DFT (PBEsol) gives Ta<sub>4</sub>AlSi [I422, #97] (remark: without LO-TO splitting) a highest zone-center phonon of 467 cm-1. SevenNet-l3i5 (machine-learned potential) gives Hf<sub>2</sub>Mn<sub>3</sub>Fe [R-3m, #166] (uniaxially strained by -1% along [0001]) (remark: without LO-TO splitting) a highest zone-center phonon of 269 cm-1. HSE12 predicts that EuC<sub>2</sub> [I4/mmm, #139] (remark: without LO-TO splitting) has a highest zone-center phonon of 1939 cm-1. Experimentally, EuC2 (C2/c) has a highest zone-centre phonon of 1837 cm⁻¹ (powder, Raman). r2SCAN meta-GGA predicts that Mg<sub>6</sub>SnO<sub>8</sub> [Fm-3m, #225] (remark: without LO-TO splitting) has a highest zone-center phonon of 638 cm-1.